Calculated properties

RPBE against the same mixture predicts that SrPd2Ga2 [I4/mmm] (compare: mixture) has an energy in RPBE above the mixture of its competing phases of 17 meV per atom.
r2SCAN+rVV10 gives LiOH [P4/nmm] a volume of 8.5 Å³/atom. When it is measured, the volume is 9.08 Å³/atom (diffraction).
r2SCAN+rVV10 predicts that Zn4TeCl6 [F-43m, #216] has a density of 2.86 g/cm³ and a cohesive energy of 2.78 eV/atom.
r2SCAN+rVV10 gives Sr3As10P4 [P2_1/c, #14] a density of 4.37 g/cm³, an energy above competing phases of 47 meV/atom and a cohesive energy of 3.47 eV/atom.
r2SCAN+rVV10 predicts that RbAgAu2Se2 [C2/m, #12] has a net moment of 0.00 μB/atom.
r2SCAN meta-GGA gives Ba3GaN3 [P6_3/m, #176] a net moment of 0.00 μB/atom.
HSE06 hybrid DFT predicts that zinc orthotellurate (Zn3TeO6) [R3, #146] has a calculated band gap of 3.25 eV.
HSE06+D3 gives zirconium diiodide (ZrI2) [P6_3/mmc, #194] a static permittivity of 11.6.
r2SCAN meta-GGA gives Li2PbO2 [Fdd2] a density-of-states mass of the electrons of 0.656 mₑ, an electron mass in the lightest direction of 0.516 mₑ, an electron mass in the heaviest direction of 1.085 mₑ, an electrons' distance to the next band at their edge of 0.73 eV, a density-of-states mass of the holes of 6.92 mₑ and a hole mass in the lightest direction of 1.114 mₑ.
HSE06 hybrid DFT gives RbCdSb [P-6m2] a calculated least direct gap of 0.76 eV.
r2SCAN+rVV10 predicts that LiAl(BF4)F3 [R3, #146] has a volume of 13.0 Å³/atom.
HSE06 hybrid DFT predicts that La(CN2)F [Cmcm, #63] has a calculated band gap of 3.98 eV.
r2SCAN meta-GGA gives tantalum oxyphosphate (TaO(PO4)) [Pna2_1, #33] an energy of formation of -2.81 eV/atom.
r2SCAN+rVV10 predicts that Ge2TeBr2 [R-3m, #166] has a density of 5.11 g/cm³, an energy above competing phases of 59 meV/atom and a cohesive energy of 3.02 eV/atom.
HSE06 hybrid DFT predicts that kyawthuite (bismuth antimonate) [C2/c, #15] has a calculated least direct gap of 4.40 eV, a density of 8.26 g/cm³ and an energy above competing phases of -68 meV/atom.
GGA-PBEsol gives hafnium phosphide (HfP) [Fm-3m, #225] a logarithmic mean energy of the phonons that couple of 13.0 meV, a London penetration depth without defects of 36 nm, a coherence length without defects of 226 nm, a spread of the superconducting gap over the Fermi surface of 58 %, a product of λ and the phonons' mean square energy of 249 meV² and a thermodynamic critical field at 0 K of 31 mT.
r2SCAN+rVV10 predicts that NaAuS [Cmcm, #63] has an energy above competing phases of 31 meV/atom.
r2SCAN meta-GGA gives Li2ZnIn2 [R-3m, #166] a width of the hyperbolic range of photon energy of 0.00 eV, a chroma C* of 2, a lightness L* of 87, a redness a* of 0.00, a yellowness b* of -2 and a least plasma energy over polarisations of 6.15 eV.
GW (G0W0 from r2SCAN) predicts that HgSnF6 [R-3, #148] (start: r²SCAN) has a calculated band gap of 6.20 eV.
r2SCAN+D4 gives Ge2Te3I4 [P-3m1, #164] a mean electron mass of 0.19 m_e.
r2SCAN+rVV10 gives Ba2CdZnS4 [Cm] a volume of 25.8 Å³/atom.
r2SCANh predicts that CuCrF6 [R-3, #148] has a largest atomic moment of 2.28 μB and a magnetisation of 0.13 T.
r2SCAN meta-GGA predicts that K2NbSbO6 [R-3m] has a static permittivity of 60.2.
r2SCAN, averaged at 300 K predicts that Cu2ZrS3 [Pmma, #51] has a mean hole mass of 0.50 mₑ.